Computed values

According to HSE06, Li5Sc3 (Cmmm) has a calculated energy band gap of 0.00 eV.

At the HSE06 level, the (010) cobalt phosphosulfide surface (#14) (8.0 Å thick film) shows a calculated energy band gap of 0.62 eV. Experimentally, bulk CoPS (pyrite-type derivative, tetragonal) has a band gap of 0.4 eV (298 K).

At the HISS level, the (010) WSi2C3 surface (#44) (9.6 Å thick film) shows a calculated energy band gap of 0.00 eV.

According to r²SCAN+SOC, the (110) AgCu6 surface (#71) (10.5 Å thick film) has a calculated energy band gap of 0.00 eV.

At the r²SCAN level, Zn2Sn2AsSb3 (#5) (remark: doubtful: the gap is so narrow that the bands may be crossed or inverted) shows a calculated energy band gap of 0.07 eV.

According to vdW-DF-C09, the (11-20) surface of PtAgCu5Al (R3m) (6.2 Å film) has a calculated energy band gap of 0.00 eV.

According to HSE06+D3(BJ), a sheet of HfNbS2Te2 (P2/m) (2 layers) has a calculated energy band gap of 0.00 eV.

At the WC level, Ta4Re3Ir (#47) shows a calculated energy band gap of 0.00 eV.

At the GGA-PBEsol level, the (11-20) FrOsF6 surface (#148) (12.1 Å thick film) shows a calculated energy band gap of 1.07 eV.

According to HSE06, the (101) silver tetraiodomercurate surface (#121) (22.6 Å thick film) has a calculated energy band gap of 2.50 eV. Experiment gives Ag2HgI4 (I-4) a band gap of 2.45 eV (nanostructure, diffuse reflectance).

At the r²SCAN level, the (100) ordered Si0.5Ge0.25Sn0.25 surface (#10) (20.0 Å layer with hydrogen surface passivation) shows a calculated energy band gap of 0.23 eV.

According to HSE06+D3, a freestanding sheet of zirconium diselenide (#187) (1 ML) has a calculated energy band gap of 1.54 eV. In the lab, ZrSe2 (P-3m1) shows a band gap of 1.1 eV (film, doped, 1 layer, 300 K, ARPES).

At the PBEsol+DMFT level, Ti2Co3Al2 (#160) shows a calculated energy band gap of 0.00 eV.

At the HSE06 level, the (100) Sc6RuCo surface (#139) (11.1 Å thick film) shows a calculated energy band gap of 0.00 eV.

At the HISS level, scheelite-type barium molybdate (#88) shows a calculated energy band gap of 6.47 eV. Experiment gives BaMoO4 (I41/a) an optical gap of 4.3 eV (scheelite, powder, solid-state synthesis at 900 C, crystallite size 154 nm, UV-Vis absorption).

At the GGA-PBEsol level, Fe6Co (#166) shows a calculated energy band gap of 0.00 eV.

According to HSE03, the (100) BaMnP surface (#129) (5.7 Å thick film) has a calculated energy band gap of 0.00 eV.

According to MS-PBEl, the (001) HfTe2Cl2 surface (#12) (12.9 Å thick film) has a calculated energy band gap of 0.55 eV.

At the EV93 level, the (010) surface of In5As2Sb3 (Cm) (6.7 Å film) shows a calculated energy band gap of 0.56 eV. In experiments on bulk InAs0.4Sb0.6 (alloy, F-43m), the optical gap is 0.1 eV (298 K, approximate composition of gap minimum; may be raised by Moss-Burstein shift, optical absorption).

According to HSEsol, the (110) ordered Zr0.5Ti0.5Pd surface (#123) (6.5 Å thick film) has a calculated energy band gap of 0.00 eV.

According to r²SCAN+SOC, the (001) SrRh2As2 surface (#14) (16.7 Å thick film) has a calculated energy band gap of 0.00 eV.

At the r²SCAN level, the (11-20) surface of ScZnIn (P63mc) (4.5 Å film) shows a calculated energy band gap of 0.00 eV.

According to GGA-PBEsol, the (100) BaAuIn3 surface (#107) (7.1 Å thick film) has a calculated energy band gap of 0.00 eV.

At the HSE06+D3(BJ) level, HfZrTi2Sn2S12 (#1) shows a calculated energy band gap of 1.26 eV.